First-principles data

[TPSS] orthorhombic TaV₃C₄ (tantalum vanadium carbide) [Cmmm]: density of states within about 0.2 eV of the Fermi level = 0.493 states/eV per atom
[PBEsol] hexagonal WN (tungsten nitride) [P6₃mc], uniaxial strain ε = +2% along [0001]: mean transverse strain = -0.630 %
[PBEsol+D3(BJ)] orthorhombic Pb₂In₂O₅ (lead indium oxide) [Ima2]: hole mass (harmonic mean over directions) = 0.996 m_e
[MACE-MPA-0 (machine-learned potential)] β-HgS [F-43m]: longitudinal speed of sound in a polycrystal = 3.105 km/s, transverse speed of sound in a polycrystal = 1.459 km/s, elastic Debye temperature = 162.7 K [observed: HgS (cinnabar, P3121): longitudinal speed of sound = 2.4 km/s, transverse speed of sound = 1.27 km/s; HgS (phase not stated): Debye temperature = 152 K (calorimetric, extrapolated to 0 K)]
[PBE] orthorhombic intermetallic Ta₃Al₅ [Pmmm]: volume = 16.4 Å³ per atom
[PBEsol] orthorhombic TaTi₃Si₄ (tantalum titanium silicide) [Pmmm]: density = 6.230 g/cm³, mean distance to the nearest neighbour = 2.585 Å, lattice constant a = 3.557 Å, lattice constant b = 4.340 Å, lattice constant c = 7.543 Å, mean distance from the Ta site to its 12 nearest neighbours = 2.768 Å
[LDA] rhombohedral Cd₃In₂O₆ (cadmium indium oxide) [R3m]: computed band gap = 0.00 eV
[PET-OMat-S (machine-learned potential)] Ti2AlN3 [C2/m]: energy of formation = -1.52 eV per atom
[PBE] cubic intermetallic RhCuAl₂ [Fm3̄m], [001]–[110] shear strain: +1.12%: density of states within about 0.2 eV of the Fermi level = 0.361 states/eV per atom, mean Fermi velocity = 8.358 10⁵ m/s, energy relative to the unstrained cell = 0.437 meV/atom
[PBE] monoclinic CoCrSi₂ (cobalt chromium silicide) [P2₁], [001]–[010] shear strain: +4.5%: density of states within about 0.2 eV of the Fermi level = 0.730 states/eV per atom, spin polarisation near the Fermi level = -13.28 %, largest spin moment on one atom = 0.452 μB, energy relative to the unstrained cell = 7.893 meV/atom, shear stress = 4.824 GPa
[PBEsol] cubic intermetallic MoSn [P2₁3]: computed band gap = 0.00 eV
[PBE+rVV10L] trigonal ordered W₀.₅Mo₀.₅Al₅ [P312], [112̄0]–[11̄00] shear strain: +3.38%: computed band gap = 0.00 eV
[PBE] ordered Sn₀.₅Ge₀.₅Se₁.₂₅S₀.₇₅, two-dimensional crystal, both in-plane lattice constants changed by -1.2% (remark: doubtful): ionization potential = 5.72 eV
[revTPSS] monoclinic Ge₂BiIn₃Te₈ [Pm]: density of states within about 0.4 eV of the Fermi level = 0.538 states/eV per atom
[HSE06] cubic Te₃MoO₁₂ [Im3̄m]: computed band gap = 2.03 eV
[PBEsol] TiZrO4 [R-3m], at 10 GPa: computed band gap = 1.80 eV [observed: TiZrO4 (alloy, Pbcn) at ambient pressure: band gap = 3.65 eV (diffuse reflectance at room temperature)]